First-principles data

We ran SCAN on B1 indium(III) nitride and found that its average volume per atom is 12.5 Å³ per atom. Experiment gives InN (P63mc) a volume of 15.39 Å³/atom (diffraction). We ran PBE+D3(BJ) on MoReSe4 (molybdenum rhenium selenide) [P-6m2, No. 187] and found that its average volume per atom is 19.4 Å³ per atom.